CdMg3Se2Te2 (Pm, no. 6) / PET-OMAD-S (machine-learned potential) / cell volume per atom 30.0 A^3/atom
ErZn5 (P6/mmm, no. 191), -1.5% uniaxial strain parallel to [0001] / MACE-MPA-0 (machine-learned potential) / cell volume per atom 16.5 A^3/atom; vs observed: unstrained ErZn5 (P6/mmm): volume 17.54 Å³/atom (diffraction)
AsGa4P2Sb (R3m, no. 160) / GGA-PBEsol / cell volume per atom 22.8 A^3/atom
NbO5Ta (P2/m, no. 10) / r²SCAN / cell volume per atom 13.9 A^3/atom